Computed values

According to PET-OMAD-S+D3(BJ) (machine-learned potential), CsSbTe2 (R-3m, #166) has an atomic volume of 36.1 Å³ per atom.

At the LDA level, AgCuHgGeSe4 (I-4, #82) (+0.5% biaxial strain in the (100) plane) shows an atomic volume of 24.2 Å³ per atom.

At the r2SCAN level, BaMg2O3 (Immm) (at 8 GPa) shows an atomic volume of 12.4 Å³ per atom.

At the MS-PBEl level, Pb4O2SBr2 (C2/m) shows an atomic volume of 27.2 Å³ per atom.

According to PBEsol, TiAu5 (Cmmm, #65) (at 10 GPa) has an atomic volume of 16.0 Å³ per atom.

According to HSE06, Y2In3Al3 (Pmmm) has an atomic volume of 21.8 Å³ per atom.

According to SCAN+rVV10, VCo2Al (Fm-3m) has an atomic volume of 11.5 Å³ per atom.

At the MACE-MPA-0 (machine-learned potential) level, CaCu4P2 (R-3m, #166) shows an atomic volume of 14.9 Å³ per atom.

At the vdW-DF2 level, Co4Ir2Ni3 (C2/m, #12) shows an atomic volume of 12.8 Å³ per atom.

According to PET-MAD-S 1.6 (machine-learned potential), MgCdO2 (Pmmn) has an atomic volume of 11.2 Å³ per atom.

At the PBEsol level, Pd3Si2 (R-3m) shows an atomic volume of 14.0 Å³ per atom.

At the PBEsol level, CdZnGe2Bi4 (I-4, #82) shows an atomic volume of 32.7 Å³ per atom.

According to PET-OMat-S (machine-learned potential), SnGe2SiO8 (C2/m) has an atomic volume of 10.0 Å³ per atom.

At the rVV10 level, TiNi6P4 (P-6m2) shows an atomic volume of 12.1 Å³ per atom.

According to r2SCAN, BaSrSn (F-43m, #216) has an atomic volume of 46.5 Å³ per atom.

According to MACE-MPA-0 (machine-learned potential), barium metavanadate (C222, #21) has an atomic volume of 16.8 Å³ per atom.

At the PBEsol level, BaAgSn (P6_3/mmc, #194) shows an atomic volume of 31.3 Å³ per atom.

At the HSE06 level, In2Ga2PSbAsN (Pm, #6) shows an atomic volume of 22.7 Å³ per atom.

According to SevenNet-l3i5 (machine-learned potential), K6O2Se (P-31m, #162) has an atomic volume of 31.7 Å³ per atom.

At the HSE06 level, Sc2ZrN (Immm, #71) shows an atomic volume of 18.3 Å³ per atom.

At the TM level, MgGe2 (R-3m, #166) shows an atomic volume of 20.3 Å³ per atom.

According to LDA, 2H-vanadium ditelluride (remark: doubtful) has an atomic volume of 23.4 Å³ per atom. Experiment gives VTe2 (C2/m) a volume of 24.47 Å³/atom (diffraction).

At the PET-OMAD-S (machine-learned potential) level, alpha-tin monosulfide (Pnma, #62) (+2% biaxial strain in the (100) plane) (remark: doubtful: it relaxed to a cell whose proportions differ from the given one's by over 8%) shows an atomic volume of 23.9 Å³ per atom. Experimentally, unstrained SnS (Pnma) has a volume of 24.19 Å³/atom (diffraction).

According to r²SCAN+D3(BJ), CdCu6In (P-6m2) has an atomic volume of 13.4 Å³ per atom.

According to r2SCAN, Y4Al3GaO12 (P-1) has an atomic volume of 10.4 Å³ per atom.

According to SevenNet-0 (machine-learned potential), BiSbO3 (Pna2_1, #33) has an atomic volume of 18.4 Å³ per atom.

According to PET-OMAD-S (machine-learned potential), Zr2TiRh9 (P-3m1) has an atomic volume of 14.5 Å³ per atom.

According to r2SCAN, Sr2Si2AsP3 (C2, #5) has an atomic volume of 23.6 Å³ per atom.

According to rVV10, iodine monofluoride (Cmcm, #63) has an atomic volume of 27.4 Å³ per atom.

According to GFN1-xTB (tight binding), Be5Se2Te3 (I-4m2, #119) (at 3 GPa) has an atomic volume of 19.1 Å³ per atom.

According to HSE12s, SnPbGe3Si3 (Pm) has an atomic volume of 24.8 Å³ per atom.

At the AM05 level, LiTiRhPb (F-43m, #216) shows an atomic volume of 16.0 Å³ per atom.